Q: What does HSE06 hybrid DFT give for Sr4SiGeO8 (F222) (+1.5% [100]/[001] shear strain)?
A: The calculated lowest direct bandgap is 5.483 eV, the E_strain is 0.346 meV per atom and the σ_shear is 0.473 GPa.

Task: estimate the HSE06+D3 result for HfSeH2 (R-3m).
Answer: calculated lowest direct bandgap 1.577 eV

Q: What does r²SCANh give for Sn6Si3Ge (R3m)?
A: The calculated lowest direct bandgap is 0.260 eV.

Task: estimate the GW (G0W0@HSE06) result for K2CaTiS4 (P2/m).
Answer: calculated lowest direct bandgap 2.063 eV

Q: What does optB86b-vdW give for ZrSe2 (R-3m) (remark: doubtful: the gap is so narrow that the bands may be crossed or inverted)?
A: The calculated lowest direct bandgap is 1.024 eV.
When ZrSe2 (P-3m1) is measured, the smallest direct gap is 1.61 eV.

Q: What does HSE06+D3 give for α-As2Te3 ((001) biaxial strain, ε_∥ = +2%, ε_⊥ = 0)?
A: The calculated lowest direct bandgap is 0.804 eV, the E_strain is 4.540 meV per atom and the ⟨σ_∥⟩ (tension positive) is 1.246 GPa.
Experimentally, unstrained As2Te3 (monoclinic, C2/m) has a band gap of 1.0 eV (0 K).

Q: What does HSEsol give for Cd3Zn2Te5 (R3m) (+3% axial strain in the [11-20] direction)?
A: The calculated lowest direct bandgap is 1.508 eV, the E_strain is 4.217 meV per atom and the applied uniaxial stress (σ > 0 for tension) is 1.424 GPa.
Experimentally, Zn0.40Cd0.60Te (alloy, F-43m) has a band gap of 1.84 eV (film, 4.5 K, exciton photoluminescence plus binding energy).

Task: estimate the r²SCAN0 result for KPtO6I (P312) ((11-20) biaxial strain, ε_∥ = +1.5%, ε_⊥ = 0).
Answer: calculated lowest direct bandgap 4.796 eV

Q: What does HSE06 hybrid DFT give for Cd4Zn3S5Te2 (R3m) (ε_biax = +1% in the (0001) plane)?
A: The calculated lowest direct bandgap is 0.550 eV, the E_strain is 1.516 meV per atom and the ⟨σ_∥⟩ (tension positive) is 0.934 GPa.

Task: estimate the HSE06 hybrid DFT result for HgZnO2 (I-42d).
Answer: calculated lowest direct bandgap 0.281 eV

Task: estimate the LC-ωPBE+SOC result for Ba2Sc2O5 (P4/mmm) (using the Ba2In2O5 cell parameters).
Answer: calculated lowest direct bandgap 8.055 eV

Q: What does DFT (PBEsol) give for SrYCuSe3 (Cmcm)?
A: The calculated lowest direct bandgap is 1.212 eV.

Task: estimate the WC result for Sr3CaO4 (Pm-3m) (-1% axial strain in the [001] direction).
Answer: calculated lowest direct bandgap 3.170 eV

Task: estimate the DFT (PBEsol) result for Mg3ZnO4 (P-43m) (under an applied pressure of 16 GPa).
Answer: calculated lowest direct bandgap 3.100 eV

Task: estimate the vdW-DF-C09 result for ScInAu2O6 (P2/m).
Answer: calculated lowest direct bandgap 0.709 eV

Q: What does TM give for Cd3Zn4Se7 (R3m) (-1% biaxial strain in the (0001) plane)?
A: The calculated lowest direct bandgap is 0.881 eV.

Task: estimate the HSE12s result for K2LiIrCl6 (I4/m) (using the Rb2LiIrCl6 cell parameters).
Answer: calculated lowest direct bandgap 3.462 eV

Task: estimate the HSE06 hybrid DFT result for CsMgSbBr6 (P312) (at 1.5 GPa).
Answer: calculated lowest direct bandgap 3.686 eV

Q: What does DFT (PBEsol) give for RbZnP (P63/mmc) (using the KZnP cell parameters)?
A: The calculated lowest direct bandgap is 1.087 eV.

Task: estimate the evGW@r²SCAN result for SnPtS2Se2 (Imm2).
Answer: calculated lowest direct bandgap 1.498 eV

Q: What does HSE06 hybrid DFT give for GaBiTe2 (R-3m)?
A: The calculated lowest direct bandgap is 0.414 eV and the median energy of optical transitions is 1.487 eV.

Task: estimate the PBE0 result for Hf2TiSiC4 (P3m1) (at 8 GPa).
Answer: calculated lowest direct bandgap 2.438 eV

Q: What does HSE06 hybrid DFT give for CuGa3P2Se2 (P-4m2)?
A: The calculated lowest direct bandgap is 1.588 eV and the directional harmonic mean hole mass ⟨1/m_h*⟩⁻¹ is 0.319 mₑ.

Q: What does rVV10 give for SeS (P1) (ε_biax = +1.5% in the (010) plane) (remark: doubtful: it relaxed to a cell whose proportions differ from the given one's by over 8%)?
A: The calculated lowest direct bandgap is 1.060 eV.